Compound	Space group	System	Method	Remark	Result	experiment
CuLa4Mg	P4/mmm, No. 123	-	HSE06 hybrid DFT	doubtful	density of states within about 0.2 eV of the Fermi energy 1.107 states/eV per atom	-
Nb2TaN5	Cmc21, No. 36	-	r2SCAN meta-GGA	-	mean clamped-ion dielectric constant 10.90; isotropically averaged refractive index n(λ → ∞) 3.301	-
AlPt2MgCa	I-4m2, No. 119	-	r2SCAN meta-GGA	-	c-axis resistivity scaling figure of merit (ρ_0λ) 11.48 10⁻¹⁶ Ω m²	-
Pb2Sn2SSe3	Pmm2	-1.5% uniaxial strain along [010]	r2SCAN meta-GGA	-	E_strained − E_unstrained 2.652 meV/atom; uniaxial stress σ (positive in tension) -2.088 GPa	-
Pt5Cd	P4/mmm	-	HSE12	-	mean atomic volume 15.7 A^3/atom	-
Sr4Ti3O10	I4/mmm	-	r2SCAN meta-GGA	-	lowest ω_opt(Γ) (< 0 if imaginary) 37.49 1/cm; mean clamped-ion dielectric constant 5.095; isotropically averaged refractive index n(λ → ∞) 2.257; optical anisotropy Δn (n_e − n_o) -0.039	electronic permittivity = 4.7 (powder, infrared reflectivity fit)
Al3PSb2	Imm2	+4.5% biaxial strain in the (001) plane	PBEsol+D3	-	mean atomic volume 26.8 A^3/atom	-
CrNi2Ag	P4/mmm	at 10 GPa	DFT (PBEsol)	-	calculated band gap E_g 0.00 eV	-
Zr3S4Se2	P3m1, No. 156	-	rVV10	without LO-TO splitting	top zone-centre optical mode 321 1/cm	-
Ag3ScLa2	P4/mmm, No. 123	-	WC	-	density of states within about 0.2 eV of the Fermi energy 1.056 states/eV per atom	-
KNaTiF6	P312	+3% biaxial strain in the (10-10) plane, other dimensions held	DFT-LDA	-	calculated E_g^dir 4.993 eV	-
AlB4N5	I-4m2	at 10 GPa	HSE06 hybrid DFT	-	calculated band gap E_g 4.64 eV	-